DFT results

With HSE06 hybrid DFT, we obtain for InSe3Ta in Pnma a calculated band gap of 0.4 eV.

Calculations on AlAs4Ga2Tl in I-4 with HSE06 hybrid DFT yield a calculated band gap of 0.9 eV.

With r2SCAN meta-GGA, we obtain for Ba3Pd2 in Pnnm a calculated band gap of 0.0 eV.

With an optimally tuned hybrid with spin-orbit coupling, we obtain for RbCuHfSeS2 in Cmcm a calculated band gap of 1.7 eV.

Calculations on H2K7La5O10 in P-3m1 with HSE06 hybrid DFT yield a calculated band gap of 4.7 eV.

Calculations on PdGaF7 in P-1 with r2SCAN+rVV10 yield a calculated band gap of 1.4 eV.

Calculations on rhombohedral perovskite potassium metaniobate with HSE06 hybrid DFT yield a calculated band gap of 3.6 eV.

With r2SCAN meta-GGA, we obtain for SiS2 (silicon(IV) sulfide) in I41/acd a calculated band gap of 3.0 eV.

Calculations on Al4Be15O21 in Cm with DD-RSH-CAM yield a calculated band gap of 10.9 eV.

With HSE06 hybrid DFT, we obtain for Cs5O5Sb in Pna21 a calculated band gap of 2.3 eV.

With r2SCAN+rVV10, we obtain for Bi2Sr5Te2 in P21/c a calculated band gap of 1.4 eV.

Calculations on ordered In0.5Al0.5P in Pmc21 with HSE06 hybrid DFT yield a calculated band gap of 2.2 eV. In the lab, In0.5Al0.5P (alloy, F-43m) shows a smallest direct gap of 2.69 eV (film, 5 K).